Simulation summary

Crystal & Symmetry & System & Theory & Remark & Result & measured \\
\hline
TaW$_{2}$ & Fmmm & (001) in-plane biaxial strain of +1.5%, no out-of-plane cell relaxation & PBE & - & density of states within about 0.2 eV of the Fermi energy 0.482 states/eV per atom; mean Fermi velocity ⟨v$_{F}$⟩ 7.079 10⁵ m/s; strain energy E$_{s}$ 13.32 meV per atom; direction-averaged in-plane stress σ$_{ip}$ (positive for tension) 8.174 GPa & - \\
Ti3V2N5 & Immm & - & WC & - & density of states within about 0.2 eV of the Fermi energy 0.629 states/eV per atom & - \\
CoTi & Pm-3m & - & PBE & not the ground state & density of states within about 0.2 eV of the Fermi energy 0.863 states/eV per atom; mean Fermi velocity ⟨v$_{F}$⟩ 3.479 10⁵ m/s; spin polarisation in the vicinity of the Fermi level 47.19 %; largest on-site spin moment 0.979 μB; energy relative to the P-6m2 phase -380.7 meV per atom & - \\
GaNb$_{3}$ & Pm-3m & in the Nb$_{3}$Si lattice & LDA & doubtful: the k-mesh, or the interpolation on it, may be too coarse & density of states within about 0.2 eV of the Fermi energy 1.072 states/eV per atom; mean Fermi velocity ⟨v$_{F}$⟩ 3.535 10⁵ m/s & - \\
N$_{3}$TaW$_{2}$ & R32 & (0001) in-plane biaxial strain of +3%, no out-of-plane cell relaxation & TPSS & - & density of states within about 0.2 eV of the Fermi energy 0.508 states/eV per atom & - \\
CuSe & P4/nmm & - & PBEsol+D3(BJ) & - & density of states within about 0.2 eV of the Fermi energy 0.672 states/eV per atom & - \\
TaMoS4 & P-6m2 & - & rev-vdW-DF2 & - & density of states within about 0.2 eV of the Fermi energy 0.391 states/eV per atom; G$_{VRH}$ 35.31 GPa; Hill-averaged Young's modulus 89.09 GPa; elastic constant C$_{11}$ 215.5 GPa; elastic constant C$_{12}$ 65.99 GPa; elastic constant C$_{13}$ 11.40 GPa & - \\
cubic Nb$_{3}$Sn & - & - & r2SCAN & - & density of states within about 0.2 eV of the Fermi energy 1.386 states/eV per atom & - \\
AlB2-type B$_{2}$Cr & - & pressurized to 16 GPa & AM05 & - & density of states within about 0.2 eV of the Fermi energy 0.711 states/eV per atom; mean Fermi velocity ⟨v$_{F}$⟩ 3.196 10⁵ m/s; largest on-site spin moment 0.055 μB & B2Cr (hexagonal C32 (AlB2-type), P6/mmm) at ambient pressure: ordered moment = 0.5 μB (single crystal, for Cr, neutron scattering) \\
LuPt$_{2}$Si$_{2}$ & I4/mmm & - & PBEsol & - & density of states within about 0.2 eV of the Fermi energy 0.557 states/eV per atom & - \\
B2 AlRh & - & pressurized to 2.5 GPa & LDA & - & density of states within about 0.2 eV of the Fermi energy 0.265 states/eV per atom; mean Fermi velocity ⟨v$_{F}$⟩ 5.722 10⁵ m/s & - \\
MoO$_{2}$S$_{2}$W & P-6m2 & - & rSCAN & - & density of states within about 0.2 eV of the Fermi energy 0.113 states/eV per atom & - \\